First-principles data

Measurements on SiO2 (rutile (stishovite), P42/mnm) find a highest zone-centre phonon of 967 cm⁻¹ (Raman scattering). Within r²SCAN+D4, pyrite-type SiO₂ (remark: without LO-TO splitting) is found to have a highest optical phonon frequency at Γ of 838 cm⁻¹.

Within PBEsol, trigonal Zn₂SSe (P3m1) (+1% (0001) biaxial strain) is found to have a strain energy per atom of 1.593 meV/atom and an average in-plane stress (tensile positive) of 1.389 GPa.

rhombohedral Ni₂CeLaO₆ (R32) was studied in PBEsol, where its V/N equals 10.9 Å³ per atom.

Within G0W0+BSE, monoclinic Ta₂Ca₂O₇ (C2/m) is found to have a lowest direct exciton binding energy of 1.648 eV, a first bright exciton energy EX of 5.614 eV and a refractive index at 589 nm including excitonic effects of 1.856.

rhombohedral RhAlH₆ (R3̄m) was studied in HSE06, where its calculated energy band gap equals 0.00 eV.

Within r²SCAN, tetragonal NiFe₃Ti₈ (P422) (remark: without LO-TO splitting) is found to have a highest optical phonon frequency at Γ of 338 cm⁻¹.

Within mTASK, Sr6SiGeO2 (Imm2) is found to have a calculated energy band gap of 1.15 eV.

orthorhombic GeSi (Iba2) was studied in optB88-vdW, where its electronic density of states near the Fermi level (within about 0.2 eV) equals 0.131 states/eV per atom.

Within r²SCAN, tetragonal ZrSc₂Al₂ (I4/mmm) is found to have a V/N of 20.5 Å³ per atom.

Within r²SCAN, hexagonal CoTiSi (P6₃mc) is found to have an ab-plane electron-phonon resistivity at 300 K of 74.99 μΩ cm, a c-axis electron-phonon resistivity at 300 K of 76.83 μΩ cm, an EPC constant λ of 0.802 and an electronic MFP λe (T = 300 K) of 2.509 nm.

Within PET-MAD-S 1.6 (machine-learned potential), rhombohedral PbKSeI (R3m) is found to have an E_f of -1.20 eV per atom.

Within PET-OMat-S (machine-learned potential), orthorhombic CuZnPt₂Ba₄Sb₄ (Imm2) (ε_[001] = -2%, uniaxial) is found to have a strain energy per atom of 2.359 meV/atom and an axial stress under uniaxial loading (tensile positive) of -1.249 GPa.